Computed values

Ni₂AgSn (Fm-3m), (110) plane strained biaxially by +3.6%
functional: PET-OMat-S (machine-learned potential)
atomic volume: 15.3 Å³/atom

nitratine (NaNO₃) (R-3c)
functional: PET-OMAD-S (machine-learned potential)
atomic volume: 12.5 Å³/atom
experimental value: volume = 12.48 Å³/atom (293 K, diffraction)